Simulation summary

crystal	symmetry	case	theory	remark	result	lab value
Ba2GdInSe5	Cmc21	-	rVV10	-	lattice constant a 4.343 Å; lattice constant b 19.065 Å; lattice constant c 13.437 Å	a = 4.269, b = 18.79, c = 13.269 Å (153 K, diffraction, on the paper's own axes)
NaCl	-	-	PBE0	-	formation energy -1.95 eV/atom	formation enthalpy = -411 kJ/mol (298 K, thermochemical table)
orthorhombic LuFeO3	Pnma	on the r2SCAN+U structure	HSE06 hybrid DFT	-	calculated least direct gap 3.70 eV	optical gap = 2.06 eV (orthorhombic perovskite, powder, UV-visible absorbance)
orthorhombic Mo2C	-	-	DFT-LDA	-	lattice constant a 4.680 Å; lattice constant b 5.977 Å; lattice constant c 5.151 Å	a = 4.733, b = 6.029, c = 5.205 Å (orthorhombic beta phase, 300 K, Pbcn setting, powder XRD, on the paper's own axes)
half-Heusler TiPtSn	-	-	r2SCAN meta-GGA	-	lattice constant a 6.188 Å	a = 6.16 Å (diffraction)
TaCl3	C2/m, No. 12	-	revPBE+D3	-	net magnetic moment 0.00 μB/atom	-
HoMnO3	P6_3cm, No. 185	-	HSE06+D3	-	lattice constant a 6.048 Å; lattice constant c 11.323 Å	a = 6.136, c = 11.42 Å (hexagonal)
perovskite TbMnO3	-	on the r2SCAN+U structure	r²SCAN+U with independent particles and HSE06's gap	-	electronic permittivity 5.01	electronic permittivity = 5.37 (orthorhombic distorted perovskite, single crystal, along b, infrared reflectivity)
cubic BaF2	-	-	BLYP	of the electrons alone, at long wavelengths	refractive index 1.51; birefringence 0.000	refractive index = 1.474 (CaF2 structure, at 589 nm)
MAX-phase Cr2AlC	-	-	vdW-DF-cx	-	formation energy -0.22 eV/atom	-
CsCdInTe3	C2/c, No. 15	-	DFT (PBEsol)	-	lattice constant a 12.548 Å; lattice constant b 12.547 Å; lattice constant c 24.360 Å	-
Tm2ZnS4	Pnma, No. 62	-	DFT (PBEsol)	-	formation energy -1.72 eV/atom	-
BeI2	I41/acd	-	r2SCAN meta-GGA	-	volume 35.7 Å³/atom	volume = 33.01 Å³/atom (diffraction)
Cd4P2I3	Pbca, No. 61	-	HSE06 hybrid DFT	-	calculated band gap 2.29 eV	-
Ni31Si12	P321, No. 150	-	vdW-DF3-opt2	-	elastic constant C33 306 GPa; elastic constant C44 59.2 GPa; elastic constant C66 69.7 GPa	-
filled skutterudite LaFe4Sb12	-	-	r²SCAN0	-	lattice constant a 9.306 Å	a = 9.139 Å
Li2PbGeS4	I-42m	-	RPBE	-	calculated least direct gap 2.30 eV	-
LaOs2	P6_3/mmc, No. 194	-	r²SCAN0	-	formation energy -0.03 eV/atom	-
2H-WSe2	-	-	HSEsol	-	lattice constant a 3.258 Å; lattice constant c 13.381 Å	a = 3.28, c = 12.98 Å (hexagonal)
Ag6Mo10O33	P-1	-	revPBE	it relaxed far from the starting structure	volume 20.4 Å³/atom	volume = 13.71 Å³/atom (diffraction)
tetragonal LaOCl	-	-	PBE0	-	lattice constant a 4.113 Å; lattice constant c 6.940 Å	a = 4.119, c = 6.883 Å (298 K)
celestine (SrSO4)	Pnma, No. 62	-	r2SCAN meta-GGA	-	electronic permittivity 2.68	-
full-Heusler Ni2HfSn	Fm-3m	-	revPBE+D3	-	formation energy -0.55 eV/atom	-
L21 Co2VGa	-	-	vdW-DF3-opt2	-	formation energy -0.30 eV/atom	formation enthalpy = -113.6 kJ/mol (powder, 298 K, high-temperature direct synthesis calorimetry)